{"formula": "trigonal InGaSSe", "sg": "No. 156", "case": "+1.5% biaxial strain in the (0001) plane", "xc": "PBE+D3(BJ)", "ε_zz (z normal to the (0001) plane) [%]": -1.101}
{"formula": "cubic arsenic", "sg": "No. 221", "xc": "RPBE+D3", "volume per atom [Å³ per atom]": 20.0, "lab value": "As (R-3m): volume = 21.52 Å³/atom (299 K, diffraction)"}
{"formula": "rutile GeO2", "sg": "P42/mnm", "case": "+6.75% shear strain between [100] and [001]", "xc": "GW (G0W0@PBEsol)", "computed lowest direct band-gap energy E_dir [eV]": 3.642, "lab value": "unstrained GeO2 (rutile, P42/mnm): band gap = 4.68 eV (10 K, optical absorption)"}
{"formula": "orthorhombic copper difluoride", "sg": "No. 61", "xc": "rVV10", "remark": "not the ground state", "ρ [g/cm³]": 5.001, "average nearest-neighbour interatomic distance [angstrom]": 1.941, "unit-cell parameter a [angstrom]": 4.733, "b [angstrom]": 5.095, "c lattice constant [angstrom]": 5.592, "mean distance between the copper site and the 4 closest atoms [angstrom]": 1.946, "lab value": "CuF2 (P21/c): density = 4.85 g/cm³"}